DFT results

AgLaO2 in #166
functional: DFT-HSE06
theoretical minimum direct band gap: 3.99 eV

celestine (SrSO4) in Pnma
functional: DFT-r2SCAN
theoretical minimum direct band gap: 7.05 eV

Mo2WRb2O10 in #19
functional: DFT-HSE06
theoretical minimum direct band gap: 4.58 eV

Tl2HgF2 in I4/mmm
functional: DFT-HSE06
theoretical minimum direct band gap: 2.73 eV

CdLaCsTe3 in #63
functional: DFT-HSE06
theoretical minimum direct band gap: 2.46 eV

Tl3NaTe4 in #97
functional: r2SCAN+rVV10
theoretical minimum direct band gap: 0.59 eV

CuSH in #160
functional: DFT-HSE06
theoretical minimum direct band gap: 2.14 eV

BaSbO3 in #225
functional: DFT-HSE06
theoretical minimum direct band gap: 2.70 eV
experimental value: smallest direct gap 2.54 eV (breathing-distorted cubic perovskite, powder, 300 K, diffuse reflectance spectroscopy)

cesium magnesium fluoride in #221
functional: r2SCAN+rVV10
theoretical minimum direct band gap: 8.04 eV

WMoTe4 in Pmma
functional: DFT-HSE06
theoretical minimum direct band gap: 1.30 eV

NbNaS2 in #187
functional: DFT-HSE06
theoretical minimum direct band gap: 1.83 eV

AgNO3·H2O in C2
functional: r2SCAN+D4
theoretical minimum direct band gap: 2.72 eV

samarium vanadate in #141
functional: DFT-HSE06
remark: 4f levels left out
theoretical minimum direct band gap: 4.51 eV

Hg2Ca3I6 in #166
functional: DFT-HSE06
theoretical minimum direct band gap: 3.27 eV

wurtzite ZnSe in P63mc
functional: DFT-HSE06
theoretical minimum direct band gap: 2.38 eV
mass density: 5.17 g/cm³
energy relative to competing phases: -537 meV atom⁻¹
experimental value: band gap 2.8 eV (wurtzite, 300 K, direct), density 5.26 g/cm³ (wurtzite, 300 K)

Be2NaKF6 in #8
functional: DFT-HSE06
theoretical minimum direct band gap: 8.97 eV

KAgCa2Cl6 in R3
functional: DFT-HSE06
theoretical minimum direct band gap: 5.24 eV

LuHSe in P-6m2
functional: DFT-HSE06
theoretical minimum direct band gap: 2.71 eV

Sc2Br5Cl in #8
functional: DFT-HSE06
theoretical minimum direct band gap: 4.17 eV

Ti2BiAgO6 in #107
functional: DFT-r2SCAN
theoretical minimum direct band gap: 2.50 eV

LaAsS in P21/m
functional: r2SCAN+D4
theoretical minimum direct band gap: 0.26 eV

InMg2RbCl6 in #225
functional: HSE06+D3
theoretical minimum direct band gap: 4.81 eV
mass density: 3.17 g/cm³
energy relative to competing phases: 10 meV atom⁻¹

hexagonal yttrium oxide in #164
functional: DFT-HSE06
theoretical minimum direct band gap: 6.03 eV
experimental value: Y2O3 (Ia-3): band gap 5.6 eV (approximate)

NH4In2I3 in #156
functional: DFT-r2SCAN
theoretical minimum direct band gap: 2.40 eV